GGA-PBEsol run on Ni6VTa in Pmm2, +1.2% equibiaxial strain in (010) finished: computed bandgap energy = 0.00 eV
PET-OMat-S (machine-learned potential) run on Sc4AgNi2Li in R-3m finished: C44 = 25.69 GPa, νH = 0.345, longitudinal wave speed cL in a polycrystal = 4.846 km/s, polycrystalline transverse sound velocity = 2.359 km/s, Debye temperature (elastic) = 302.9 K
M06-SX run on AlGa2N2P in P3m1 finished: computed bandgap energy = 0.00 eV
GGA-PBEsol run on AlHf3N in Cmcm finished: bulk modulus = 161 GPa [expt.: AlHf3N (phase not stated): bulk modulus = 149 GPa (ceramic)]
r²SCAN run on La4Sc2O in I4/mmm finished: average volume per atom = 31.0 Å^3/atom
r²SCAN+D3(BJ)-ATM run on C9H9NO2 in P-1, ε_biax = +2.4% in the (001) plane, all other strains zero (remark: doubtful) finished: effective mass of electrons = 1.63 m0
SevenNet-0+D3(BJ) (machine-learned potential) run on Sr2ZnO3 in P-3m1, on the lattice of Ca2ZnO3 finished: bulk modulus = 221 GPa
GGA-PBEsol run on Pd7Hf in Fm-3m, 3 GPa finished: DOS within ~0.2 eV of EF = 0.892 states/eV per atom, modulus of rigidity (Hill average) = 74.92 GPa, polycrystalline Young's modulus (Hill) = 201.6 GPa, C11 = 271.9 GPa, C12 = 190.6 GPa, C44 = 112.7 GPa
r²SCAN run on V2Ta2NiCo6 in P3m1 finished: DOS within ~0.4 eV of EF = 0.868 states/eV per atom
PBEsol+DMFT run on Cd2Ni3Pt3 in Pmmm finished: largest local d moment surviving at long times in the paramagnet = 0.535 Bohr magnetons, instantaneous d-shell moment (maximum over sites) = 1.031 Bohr magnetons, quasiparticle mass enhancement = 2.555
HSE run on MoSr2O5 in I4mm finished: average volume per atom = 17.2 Å^3/atom
HSE run on B2 CdO, 3 GPa finished: average volume per atom = 11.9 Å^3/atom [expt.: CdO (Fm-3m) at ambient pressure: volume = 12.95 Å³/atom (diffraction)]
HSE run on Cd3HgTeSe3 in R3m finished: average volume per atom = 30.6 Å^3/atom
r²SCAN+rVV10 run on Ta4ReTe10 in Cm finished: formation energy per atom = -0.33 eV/atom
r²SCAN+D3(BJ) run on C5H5ClIP in P21/m finished: average volume per atom = 16.1 Å^3/atom
r²SCAN+rVV10 run on TaNbVWTe8 in Cm, +4.5% biaxial strain in the (100) plane finished: magnetic moment = 0.19 μB/atom